DFT results

compound & symmetry & case & theory & remark & result & experimental value \\
\hline
Cs$_{11}$NaMg$_{2}$Ge$_{16}$ & P2$_{1}$, No. 4 & (1 0 0) facet & DFT (r2SCAN) & perhaps lowered by a distortion & surface energy 0.20 J/m2 & - \\
CrTiO3 & P-1 & - & r²SCAN+U & - & density 4.78 g/cm³; energy above competing phases 26 meV/atom & - \\
RaCa7W7MoO32 & P1 & - & r²SCANh & - & net moment 0.00 μB/atom & - \\
La$_{2}$IrSi$_{3}$ & Fddd, No. 70 & - & r²SCAN+rVV10 & - & bulk modulus 106 GPa & - \\
Hf4Ni15Sn & P4/mmm & interstitial C & DFT (r2SCAN) & - & binding energy of one added C atom -1.38 eV; volume that one added C atom takes up 8.1 Å³; change of the cell's net moment with one C atom added 0.00 μB & - \\
Bi$_{4}$MgO$_{9}$ & P2/c, No. 13 & - & DFT (r2SCAN) & - & energy of formation -1.30 eV/atom & - \\
Mn$_{2}$Os$_{3}$Si & Immm, No. 71 & (1 1 0) facet & DFT (r2SCAN) & - & work function 4.63 eV & - \\
GdAg$_{8}$Hg$_{15}$BeB$_{7}$Se$_{32}$ & P2, No. 3 & - & r²SCAN+rVV10 & the magnetic order is undecided & largest atomic moment 6.98 μB; magnetisation 0.05 T; lead of parallel spins over the best other order 0.0 meV per magnetic atom & - \\
Si$_{7}$C$_{5}$ & Pmc2$_{1}$, No. 26 & (0 1 0) facet, slab: large & the study of adsorption in HSE06+D4 (starting from r²SCAN's structures) & - & adsorption energy of H by HSE06+D4 -1.20 eV & - \\
GaAlAs2O8 & P-31m & - & r²SCAN+rVV10 & - & density 5.66 g/cm³; energy above competing phases 53 meV/atom; cohesive energy 4.89 eV/atom & - \\
Ti$_{3}$Pt$_{25}$ & P2/m, No. 10 & - & DFT (r2SCAN) & - & volume 15.2 Å³/atom & - \\
CaHf$_{2}$Be$_{3}$ & R-3m, No. 166 & - & DFT (r2SCAN) & - & energy of formation -0.02 eV/atom & - \\
Sr4RuO6 & R-3c & - & DFT (r2SCAN) & - & energy of formation -2.58 eV/atom & - \\
Al$_{5}$GeP$_{4}$ & R3m, No. 160 & - & DFT (r2SCAN) & - & volume 21.1 Å³/atom & - \\
WAs$_{2}$S$_{2}$ & Pc, No. 7 & - & G0W0 from r²SCAN (with r²SCAN's spin-orbit coupling added) & - & calculated least direct gap by G0W0 with spin-orbit coupling 1.30 eV; calculated excess of the least direct gap over the band gap by G0W0 with spin-orbit coupling 0.07 eV & - \\
Ba$_{2}$ZnTeO$_{6}$ & Fm-3m, No. 225 & - & hybrid DFT (HSE06) & - & calculated least direct gap 2.71 eV; calculated band gap with spin-orbit coupling 2.71 eV & Ba2ZnTeO6 (12-layer polytype, R-3m): band gap 3.52 eV (powder, UV-visible absorption) \\